Simulation summary

Q: What does DFT-r2SCAN give for Fe6Co3SiGe2 (space group C2/m)?
A: The ΔEf is -0.10 eV/atom.

Q: What does AM05 give for AlBa4GaIn2O10 (space group #44) (remark: doubtful)?
A: The mh* (harmonic average over directions) is 0.700 m₀.

Q: What does DFT-PBEsol give for HfN4Ti2V (space group #25)?
A: The ρ(300 K) is 35.7 uOhm cm.

Task: estimate the TM result for OSr2Te (space group #129).
Answer: calculated bandgap 1.90 eV

Task: estimate the DFT-r2SCAN result for GaIn3S3Se3 (space group #146) (ε_biax = -2% in the (0001) plane).
Answer: mean atomic volume 22.4 A^3/atom

Task: estimate the DFT-PBEsol result for Cd5Cu (space group P-3m1).
Answer: isotropically averaged Drude plasma energy 8.476 eV, ωp (basal plane) 8.834 eV, intraband plasma energy for polarisation parallel to the c axis 7.712 eV, ρ × λ (directional average) 9.156 10⁻¹⁶ Ω m², in-plane ρλ product 8.381 10⁻¹⁶ Ω m² and (ρλ)_c 11.23 10⁻¹⁶ Ω m²

Task: estimate the PET-OMAD-S (machine-learned potential) result for Ba4MgTe5 (space group #166).
Answer: min. optical phonon freq. at Γ (imag. as negative) 33.05 1/cm

Task: estimate the DFT-PBEsol result for CaGePtSi2 (space group #42).
Answer: mean atomic volume 18.1 A^3/atom

Q: What does DFT-r2SCAN give for Li6S2Se (space group #139) (ε_biax = -0.75% in the (001) plane)?
A: The lattice strain Δd/d0 of the (001) planes is 0.346 %.

Q: What does mBEEF give for Ru3Sc2Si3Zr (space group #38)?
A: The mean atomic volume is 15.4 A^3/atom.

Task: estimate the DFT-r2SCAN result for ThCr2Si2-type Co2Si2Sr (space group #139) (ε_biax = +0.5% in the (001) plane).
Answer: unit-cell edge length a 3.923 angstrom, c 10.78 angstrom, crystal density 5.237 g/cm3, mean nearest-neighbour distance 2.438 angstrom, smallest first-neighbour distance of strontium 3.202 angstrom and maximum first-shell Sr–neighbour separation r_max 3.334 angstrom
Experimentally, unstrained Co2Si2Sr (I4/mmm) has a = 3.974 Å (powder X-ray diffraction).

Q: What does optB86b-vdW give for CuHgLiPbTe4 (space group #82) (remark: doubtful: it includes the strain energy of another functional's geometry)?
A: The ΔEf is -0.21 eV/atom.

Task: estimate the GW (G0W0@r2SCAN) result for CdPbTe2 (space group #160).
Answer: calculated bandgap 1.23 eV

Q: What does DFT-r2SCAN give for Cd4SSe3 (space group #160) (+2% equibiaxial strain in (0001), other strain components zero)?
A: The E_strain is 8.147 meV atom⁻¹ and the mean biaxial stress (tension positive) is 2.242 GPa.

Q: What does PET-OMat-S (machine-learned potential) give for Ba4Ga3In3Si2 (space group #44)?
A: The ΔEf is -0.38 eV/atom.

Q: What does DFT (LDA) give for Cl6GaGeRb (space group #149) (remark: doubtful)?
A: The mh* (harmonic average over directions) is 5.011 m₀.

Task: estimate the r2SCAN+D3(BJ) result for Cl3H4NSn (space group #146) (remark: without LO-TO splitting).
Answer: highest phonon wavenumber at q = 0 (without LO–TO splitting) 3433 1/cm

Q: What does DFT-PBEsol give for MgO6Pt2Zn (space group #146)?
A: The ΔEf is -1.17 eV/atom.

Q: What does MACE-MPA-0 (machine-learned potential) give for ZrTaMo2 (space group Fm-3m)?
A: The min. optical phonon freq. at Γ (imag. as negative) is 140.6 1/cm.

Q: What does DFT-r2SCAN give for HfPdCuIn (space group F-43m) (+1.5% biaxial strain in the (110) plane)?
A: The density of states within about 0.2 eV of the Fermi energy is 0.374 states/eV per atom, the average band velocity magnitude at EF is 5.386 10⁵ m/s, the E_strain is 5.043 meV atom⁻¹ and the mean biaxial stress (tension positive) is 3.203 GPa.

Task: estimate the DFT-r2SCAN result for Au6As2O6SeS (space group R3) (on the lattice of Ag6As2O6SeS).
Answer: min. optical phonon freq. at Γ (imag. as negative) 34.08 1/cm

Task: estimate the DFT-r2SCAN result for MgCdSe2 (space group I-42d).
Answer: ΔEf -1.11 eV/atom

Task: estimate the WC result for Nb2W (space group #139).
Answer: density of states within about 0.2 eV of the Fermi energy 0.977 states/eV per atom and average band velocity magnitude at EF 5.224 10⁵ m/s

Q: What does AM05 give for Al2S3 (space group #9)?
A: The ΔEf is -0.96 eV/atom.
When Al2S3 (P61) is measured, the formation enthalpy is -172.9 kcal/mol (298 K, combustion microbomb calorimetry).

Task: estimate the DFT-r2SCAN result for BaCdO6SrTe (space group #8) (fixed BaSrZnTeO6 cell).
Answer: min. optical phonon freq. at Γ (imag. as negative) 20.07 1/cm, average high-frequency dielectric constant 3.940 and isotropically averaged refractive index n(λ → ∞) 1.985

Q: What does DFT-r2SCAN give for Ac4I2N2SeTe (space group #8)?
A: The average distance d_avg from Se to the 5 nearest atoms is 3.227 angstrom and the average distance d_avg from Te to the 5 nearest atoms is 3.319 angstrom.

Task: estimate the DFT-PBEsol result for LaN2STa (space group #99) (remark: doubtful).
Answer: ε(0) 44.9

Task: estimate the PET-OMat-S (machine-learned potential) result for As2Nb5P3 (space group #187).
Answer: incompressibility 175 GPa

Q: What does DFT-HSE06 give for Cd2MgSe3TeZn (space group #8) (remark: doubtful: it includes the strain energy of another functional's geometry)?
A: The E_mix (ref. MgZnCd2Te4 and MgZnCd2Se4, both Cm) is 29.42 meV atom⁻¹.

Q: What does DFT-PBEsol give for As2W (space group #12) (+2% uniaxial strain parallel to [010]) (remark: without LO-TO splitting)?
A: The highest phonon wavenumber at q = 0 (without LO–TO splitting) is 293 1/cm.

Q: What does vdW-DF2 give for F6PtTl2 (space group #225)?
A: The calculated minimum direct band gap is 2.070 eV.

Task: estimate the DFT-PBEsol result for FH3K2Mg (space group #71).
Answer: mean atomic volume 15.4 A^3/atom